First-principles data

## SnSb2Te4 (R-3m), uniaxial [1-100] strain of -1.5%
OFR2 results
calculated smallest direct gap: 0.324 eV

## Ga2Al2InSb3As2 (Cm)
HSE06 results
calculated smallest direct gap: 0.693 eV

## SnAg2CaSe4 (I-42m)
DD-RSH-CAM results
calculated smallest direct gap: 1.840 eV

## SnS2 (Fd-3m), at 2 GPa
PBEsol results
calculated smallest direct gap: 1.096 eV
experimental value: SnS2 (P-3m1) at ambient pressure: smallest direct gap 2.88 eV (optical measurement)

## Ge2SnSiO8 (Imm2)
PBEsol results
calculated smallest direct gap: 1.708 eV

## C18H12N2O2 (C2), 6 GPa
LDA results
calculated smallest direct gap: 2.569 eV

## Pt2Ti2S6TeSe (P1)
HSE06+D3(BJ) results
calculated smallest direct gap: 1.141 eV

## C8H4N2S2 (P21/c), at 1.5 GPa
M08-SO results
calculated smallest direct gap: 6.184 eV

## TeOI2 (P21/c), at 1 GPa
CAM-B3LYP results
calculated smallest direct gap: 3.856 eV

## AlNaSe2 (I-42d), at the lattice parameters of AgAlSe2
r2SCAN results
calculated smallest direct gap: 3.960 eV

## magnesium metasilicate (MgSiO3) (P2_1/c), +3% (100) biaxial strain
DD-PBE0 results
calculated smallest direct gap: 8.418 eV
experimental value: unstrained MgSiO3 (enstatite, Pbca): band gap 8.8 eV (300 K, normal-incidence specular reflectance)

## Zn5MgTe6 (P3m1)
PBE0@PBE results
calculated smallest direct gap: 2.921 eV

## MgAg2SiO4 (I-4)
optB88-vdW results
calculated smallest direct gap: 1.177 eV

## Ta2NaKO6 (Amm2), +4.5% biaxial (001) strain at constant perpendicular cell length
HSE06@PBE results
calculated smallest direct gap: 4.160 eV

## hafnium oxide (HfO2) (Pa-3)
HSE06 results
calculated smallest direct gap: 6.118 eV
median energy of the optical transitions: 10.72 eV
experimental value: HfO2 (phase not stated): smallest direct gap 5.9 eV

## InRhNbLi (F-43m), at the lattice parameters of LiNbRhAl
r2SCAN0 results
calculated smallest direct gap: 2.319 eV